| Crystal | Space group | Theory | Remark | Result | expt. |
|---|---|---|---|---|---|
| NaSbTe2 | R-3m | rSCAN | - | atomic volume 32 A^3/atom | - |
| AuAg3Cs6I2 | I4mm | r²SCAN | - | theoretical VBM–CBM gap 0.7 eV | - |
| SnCaK2GeS4 | Cm | AM05 | - | theoretical VBM–CBM gap 1.1 eV | - |
| Cu2CdZrS2Se2 | Fmm2 | WC | doubtful: it includes the strain energy of another functional's geometry | formation enthalpy -0.7 eV/atom | - |
| GaNiPt2 | P4/mmm | PBEsol | without LO-TO splitting | highest Γ-point phonon frequency 234 1/cm | - |
| aluminium nitride | - | PBEsol | - | minimum optical phonon frequency ω_min at the Γ point (imaginary modes negative) 235.4 1/cm; isotropic average of the lattice thermal conductivity tensor at 300 K 311.4 W/mK; lattice thermal conductivity perpendicular to the c axis at 300 K 322.1 W/mK; κL along the c axis at 300 K 290.0 W/mK; lattice thermal conductivity (κxx + κyy + κzz)/3 at 300 K with one isotope per element 311.8 W/mK | thermal conductivity = 260 W/(m K) (ceramic, >99.8% purity), thermal conductivity = 285 W/(m K) (295 K), thermal conductivity = 250 W/(m K) (ceramic) |
| BaCaAg4Si4 | Cmmm | MACE-MPA-0 (machine-learned potential) | without LO-TO splitting | highest Γ-point phonon frequency 398 1/cm | - |
| NaLiK2S2 | C2 | r²SCAN | - | theoretical VBM–CBM gap 2.9 eV | - |